{"formula": "Ni2GeSi", "sg": "Pmn21", "xc": "DFT (PBE)", "V/N [Å³ per atom]": 13}
{"formula": "trigonal Cd1 Hg1 Te2", "sg": "P3m1", "xc": "PET-MAD-S 1.6 (machine-learned potential)", "V/N [Å³ per atom]": 35}
{"formula": "orthorhombic Ge2 Mo1 Si2 W1", "sg": "Amm2", "xc": "DFT (PBE)", "V/N [Å³ per atom]": 15}
{"formula": "trigonal Mg3 Se5 Te1 Zn3", "sg": "P31m", "xc": "AM05", "V/N [Å³ per atom]": 26}
{"formula": "hexagonal Al1 In1 O3", "sg": "P6_3/mmc", "xc": "DFT (PBEsol)", "V/N [Å³ per atom]": 11}
{"formula": "triclinic Ge1 O4 Si1", "sg": "P1", "xc": "r2SCAN+D3(BJ)-ATM", "V/N [Å³ per atom]": 18}
{"formula": "tetragonal S1 Se1 Zn2", "sg": "P-4m2", "xc": "Stillinger-Weber (force field)", "V/N [Å³ per atom]": 21}
{"formula": "hcp titanium", "xc": "DFT (PBE)", "V/N [Å³ per atom]": 17, "measured": "volume = 17.66 Å³/atom (diffraction)"}